DFT results

According to SCAN+rVV10, ZrTe5 (zirconium pentatelluride) (Cmcm, No. 63) (under uniaxial strain of +0.75% in the [001] direction) has an energy relative to the unstrained cell of 0.398 meV/atom and a uniaxial stress, positive in tension of 0.535 GPa.

According to PET-MAD-S 1.6+D3(BJ) (machine-learned potential), C6H9FO4 (P212121, No. 19) (pressurized to 6 GPa) has a volume of 7.0 Å³ per atom. As measured, C6H9FO4 (P212121) at ambient pressure has a volume of 8.98 Å³/atom (150 K, diffraction).

According to SevenNet-0 (machine-learned potential), PdInSn (R3m, No. 160) (remark: without LO-TO splitting) has a highest zone-center phonon of 153 cm⁻¹.

According to DFT-PBEsol, TiVCr2N4 (Pmm2, No. 25) (pressurized to 4.5 GPa) (remark: doubtful) has a magnetic moment of 0.41 μB per atom.

At the hybrid DFT (HSE06) level, ordered CdSe0.8Te0.2 (R3m, No. 160) shows a computed band gap of 0.91 eV. In experiments on CdSe0.8Te0.2 (alloy, P63mc), the band gap is 1.56 eV (film, optical absorption).

According to OFR2, PbMoF6 (I4/m) has a magnetic moment of 0.25 μB per atom.

According to DFT (LDA), GeTeF6 (R-3) (at 15 GPa) has a hole mass (harmonic mean over directions) of 0.778 m_e.

According to SevenNet-0+D3(BJ) (machine-learned potential), HfZrN2O (I4mm, No. 107) has an elastic constant C44 of 10.46 GPa, a Poisson's ratio (Hill average) of 0.413, a longitudinal speed of sound in a polycrystal of 5.288 km/s, a transverse speed of sound in a polycrystal of 2.036 km/s and an elastic Debye temperature of 264.3 K.

According to DFT (r2SCAN), Sr5N2Se2 (C2/m, No. 12) (pressurized to 4 GPa) has a volume of 24.6 Å³ per atom.

At the PBEsol+DMFT level, Co3AsO8 (R-3m, No. 166) (pressurized to 10 GPa) shows a largest lasting moment of a d shell in the paramagnet of 0.609 μB, a largest instantaneous moment of a d shell of 1.407 μB and a mass enhancement of the quasiparticles of 2.130.

At the DFT (r2SCAN) level, Ta4N5 (I4/m, No. 87) (under uniaxial strain of -1.5% in the [100] direction) shows a volume of 11.1 Å³ per atom.

According to DD-r2SCANH, CH3F2NOS (P-1) (at 0.5 GPa) has a computed band gap of 9.61 eV.

According to SevenNet-0+D3(BJ) (machine-learned potential), Cs2Ag2ZrSe4 (C222, No. 21) has a volume of 31.2 Å³ per atom.

At the DFT-PBEsol level, Au2GeSe3 (Cm) shows a density of 8.107 g/cm³, a mean distance to the nearest neighbour of 2.473 Å, a lattice constant a of 6.950 Å, a lattice constant b of 12.22 Å, a lattice constant c of 6.843 Å and a β of the conventional cell of 97.41 °.

At the r2SCAN+D3(BJ) level, hcp Ar (P63/mmc) (remark: doubtful: two programs disagree under rVV10) shows a volume of 37.1 Å³ per atom.

According to r2SCAN+D3(BJ), HfZr2S2Se4 (P3m1) has a lattice constant a of 3.731 Å, a lattice constant c of 18.22 Å, a density of 5.604 g/cm³ and a mean distance to the nearest neighbour of 2.624 Å.